Calculated properties

At the r²SCAN+U+rVV10 level, rhombohedral FeBr3 (iron(III) bromide) (#148) shows a formation energy of -0.66 eV/atom. As measured, FeBr3 (R-3) has a formation enthalpy of -264 kJ/mol, or -0.683 eV per atom (at 298 K, by calorimetry). According to r²SCAN+rVV10, hexagonal Sb4 Th3 U2 (#193) has a formation energy of -0.80 eV/atom. According to DFT (r2SCAN), cubic Ba2 Cr1 O6 Os1 (#225) has a formation energy of -2.39 eV/atom. According to r²SCAN+rVV10, Rb2HfS3 (C2/m) has a formation energy of -1.63 eV/atom. According to r²SCANh, tetragonal LiAlS2 (lithium aluminum disulfide) (#115) has a formation energy of -1.48 eV/atom. According to r²SCANh, rhombohedral AgNbO3 (silver niobate) (#161) has a formation energy of -2.10 eV/atom. According to DFT (r2SCAN), KAgCaF6 (R-3) has a formation energy of -2.58 eV/atom. At the DFT (r2SCAN) level, tetragonal Al1 Eu2 Ge2 (#127) shows a formation energy of -0.64 eV/atom.